DFT results

In<sub>6</sub>N<sub>4</sub>PAs (P3m1) by r2SCAN => energy of formation -0.04 eV per atom
ordered Ga<sub>0.5</sub>Al<sub>0.5</sub>P<sub>0.25</sub>As<sub>0.75</sub> (P3m1), +1% uniaxial strain parallel to [0001] by r2SCAN => volume 22.4 Å³ per atom
HfRhCoGa (F-43m), [110]–[001] shear strain: +2.4% by PBEsol => net moment 0.22 μB per atom
SrMnZnP (P4/nmm) by PBEsol => lowest optical phonon at the zone centre (negative if imaginary) 35.03 cm⁻¹
ordered Ga<sub>0.625</sub>Al<sub>0.375</sub>Se<sub>0.875</sub>S<sub>0.125</sub> (P3m1), [11-20]–[0001] shear strain: +4.5% by r²SCAN+D3(BJ) => mean electron mass 0.28 electron masses
TiIr (P4/mmm), +1.6% uniaxial strain parallel to [110] by r2SCAN => volume 14.9 Å³ per atom [experiment: unstrained TiIr (P4/mmm): volume 14.74 Å³/atom (diffraction)]
ordered Ba<sub>3</sub>Hf<sub>0.5</sub>Zr<sub>1.5</sub>O<sub>7</sub> (Amm2) by r²SCAN-L (remark: doubtful: it includes the strain energy of another functional's geometry) => energy of formation -3.43 eV per atom
SrHOCl (C2/m) by r2SCAN => mean distance from the Cl site to its 2 nearest neighbours 2.863 Å
AgGaSe<sub>2</sub> (P-4m2) by r²SCAN+D4 => volume 24.5 Å³ per atom [experiment: AgGaSe2 (I-42d): volume 24.26 Å³/atom (diffraction)]
CoPtCu<sub>3</sub>Al<sub>3</sub> (P4mm) by MACE-MPA-0 (machine-learned potential) => lowest optical phonon at the zone centre (negative if imaginary) 83.25 cm⁻¹
Ce<sub>2</sub>Ir<sub>3</sub>PdSi<sub>4</sub> (P-4m2), 5 GPa by PET-OMat-S (machine-learned potential) => volume 16.8 Å³ per atom
ordered Ba<sub>0.5</sub>Ca<sub>0.5</sub>Zn (R3m) by PBEsol => energy of formation -0.16 eV per atom
FeBr3 (R-3) by rVV10 => largest spin moment on one atom 3.659 μB [experiment: ordered moment 4.9 μB (single crystal, for Fe, 4.8 K, single-crystal neutron diffraction)]
Mn<sub>2</sub>Fe<sub>2</sub>Al<sub>7</sub> (C2/m) by PET-OMat-S (machine-learned potential) => bulk modulus 125 GPa
MgV5O12 (C2), -1% uniaxial strain along [100] by r²SCAN+rVV10 => largest spin moment on one atom 2.008 μB
face-centered tetragonal In, +3% uniaxial strain parallel to [001] by r2SCAN => density of states within about 0.2 eV of the Fermi level 0.407 states/eV per atom, mean Fermi velocity 16.32 10⁵ m/s
Mg<sub>3</sub>LaY<sub>2</sub>Ag<sub>3</sub> (Amm2) by r2SCAN => energy of formation -0.29 eV per atom
GeC (P-6m2) by r2SCAN => energy of formation 1.65 eV per atom
K<sub>2</sub>TaBr<sub>6</sub> (Fm-3m) by LDA => volume 28.0 Å³ per atom
hexagonal Ni<sub>3</sub>Sn, uniaxial [0001] strain of +2%, laterally clamped by MACE-MPA-0 (machine-learned potential) => energy relative to the unstrained cell 4.263 meV/atom, uniaxial stress, positive in tension 5.152 GPa
TiNiPt2AlGa (Pmm2), Pmm2 order with 50% unlike pairs by HSE06 (remark: doubtful: it includes the strain energy of another functional's geometry) => energy relative to the Pmm2 order with 0% unlike pairs -7.971 meV/atom
K<sub>2</sub>GeBr<sub>6</sub> (I4/m) by PBEsol => elastic constant C33 21.78 GPa, elastic constant C44 4.77 GPa, Poisson's ratio (Hill average) 0.337, longitudinal speed of sound in a polycrystal 2.305 km/s, transverse speed of sound in a polycrystal 1.142 km/s, elastic Debye temperature 122.7 K
hexagonal W<sub>2</sub>N<sub>3</sub> by MS-PBEl => density of states within about 0.2 eV of the Fermi level 0.371 states/eV per atom
Sr<sub>2</sub>W<sub>3</sub>O<sub>8</sub> (C2/m), biaxial ε<sub>∥</sub> = -2.4%, (010) plane by r2SCAN => longest distance from W to its first shell of neighbours 2.133 Å, strain normal to the (010) plane 1.901 %
TaV<sub>7</sub> (I4/mmm) by r2SCAN => density of states within about 0.2 eV of the Fermi level 1.681 states/eV per atom
PtIrNi (P3m1) by SevenNet-0 (machine-learned potential) => bulk modulus 264 GPa
AlB2-type CrB<sub>2</sub> (P6/mmm), uniaxial [0001] strain of +1%, laterally clamped by LDA => net moment 0.00 μB per atom
MnI<sub>2</sub> (C2/m) by rVV10 (remark: doubtful) => mean electron mass 1.42 electron masses
Mo<sub>4</sub>Ru<sub>3</sub>Al (Pmmm) by rMS-RPBEl => density of states within about 0.2 eV of the Fermi level 1.135 states/eV per atom
Al6PSb5 (Pmmm) by PBEsol (remark: without LO-TO splitting) => top optical phonon 248 cm⁻¹
ZrPt<sub>3</sub> (I4/mmm) by SevenNet-0 (machine-learned potential) => elastic constant C44 40.57 GPa, Poisson's ratio (Hill average) 0.411, longitudinal speed of sound in a polycrystal 3.948 km/s, transverse speed of sound in a polycrystal 1.536 km/s, elastic Debye temperature 202.6 K
Li<sub>7</sub>Al (P-1) by r²SCAN+SOC (remark: doubtful: it includes the strain energy of another functional's geometry) => energy of formation -0.05 eV per atom